First-principles data

Ga2AlAs3 (100) in #44, film 10.0 angstroms in thickness
functional: r2SCAN meta-GGA
calculated energy band gap: 1.11 eV

ordered HfSSe0.5Te0.5 in #6, freestanding sheet, thickness 1 layer
functional: DFT-LDA
calculated energy band gap: 0.00 eV

FeS2 (ferrous disulfide), (001)-oriented film, thickness of about 8 Å, with substitution of the outermost S by Se
functional: DFT (PBE)
calculated energy band gap: 0.40 eV

ordered Ga0.5Al0.5N, (11-20)-oriented film, thickness of about 8 Å, with substitution of the outermost Ga by Sc
functional: r2SCAN meta-GGA
calculated energy band gap: 2.67 eV

Ru2PtNi in C2/m, (010) surface, 8.1 Å film
functional: DFT (PBEsol)
calculated energy band gap: 0.00 eV

TaVO5 in #11
functional: r2SCAN meta-GGA
calculated energy band gap: 1.85 eV

ordered In0.75Ga0.25P in #8
functional: HSE06@PBE
calculated energy band gap: 1.31 eV
measured: In0.75Ga0.25P (P63mc): band gap = 1.6 eV (nanostructure, 10 K, photoluminescence assigned to band-to-band emission)

In2AlGaP4 in Cm
functional: PW91
calculated energy band gap: 1.04 eV
measured: Al0.25Ga0.25In0.5P (alloy, F-43m): band gap = 2.25 eV (disordered alloy, at direct-indirect crossover composition)

WTi3C4 in C2/m
functional: DFT-LDA
calculated energy band gap: 0.00 eV

body-centered cubic vanadium metal
functional: DFT (PBEsol)
calculated energy band gap: 0.00 eV
measured: band gap = 0 eV (a metal, no gap)

Ge5Si2C (11-20) in #156, film 5.7 angstroms in thickness
functional: DFT (PBE)
calculated energy band gap: 0.00 eV

Fe2CoNiB2 in #8
functional: DFT-LDA
calculated energy band gap: 0.00 eV

GaAlBAs3 (11-20) in #156, film 3.8 angstroms in thickness
functional: HSE06@PBE
calculated energy band gap: 2.35 eV

elemental silicon-I (110), 5.8 Å slab, dangling bonds saturated with H
functional: HSE06 hybrid DFT
calculated energy band gap: 2.20 eV
measured: bulk Si (diamond structure, Fd-3m): band gap = 1.12 eV

cubic K2PtBr6 in Fm-3m, (111) surface, 12.2 Å film
functional: DFT (PBE)
calculated energy band gap: 1.36 eV

ordered CdS0.25Se0.25Te0.5 in #8
functional: DFT (PBEsol)
remark: doubtful: the gap is so narrow that the bands may be crossed or inverted
calculated energy band gap: 0.08 eV